First-principles data

Sr4Cr3O10 (space group I4/mmm), +1.6% biaxial strain in the (001) plane by PBEsol (remark: not the ground state) -> atomic volume 11.8 A^3/atom
LiTi2PbO6 (space group C2/c) by r²SCAN -> atomic volume 13.7 A^3/atom
cubic SnCoIrCr (space group F-43m, cubic) by PBEsol -> atomic volume 14.3 A^3/atom
C10H6N4O4 (space group Fmmm), at 0.5 GPa by PET-MAD-S 1.6+D3(BJ) (machine-learned potential) -> atomic volume 9.3 A^3/atom [measured: C10H6N4O4 (Fmmm) at ambient pressure: volume = 9.86 Å³/atom (293 K, diffraction)]
monoclinic C8H18N2Te4 (space group C2/m, monoclinic), +0.75% equibiaxial strain in (100) by r2SCAN+D3(BJ) -> atomic volume 13.9 A^3/atom
trigonal PtFeBaO6 (space group P-31c, trigonal), ferromagnetically ordered by r2SCAN-L -> atomic volume 14.4 A^3/atom
orthorhombic Ga2Al2ScN5 (space group Imm2, orthorhombic) by r²SCAN -> atomic volume 11.6 A^3/atom
monoclinic ordered ZrSe0.5S0.5 (space group C2/c, monoclinic) by PBEsol -> atomic volume 18.5 A^3/atom
triclinic C4H6N4O3S2 (space group P-1, triclinic), -0.5% equibiaxial strain in (100) by r2SCAN+D3(BJ) -> atomic volume 10.4 A^3/atom [measured: unstrained C4H6N4O3S2 (P-1): volume = 10.81 Å³/atom (100 K, diffraction)]
tetragonal SnAg4Au4 (space group I4/mmm, tetragonal) by PBEsol -> atomic volume 17.4 A^3/atom
tetragonal Ni12Fe3Mn (space group P4/mmm, tetragonal) by r²SCAN -> atomic volume 10.9 A^3/atom
trigonal KCsTeF6 (space group P312, trigonal) by PET-OMat-S+D3(BJ) (machine-learned potential) -> atomic volume 23.8 A^3/atom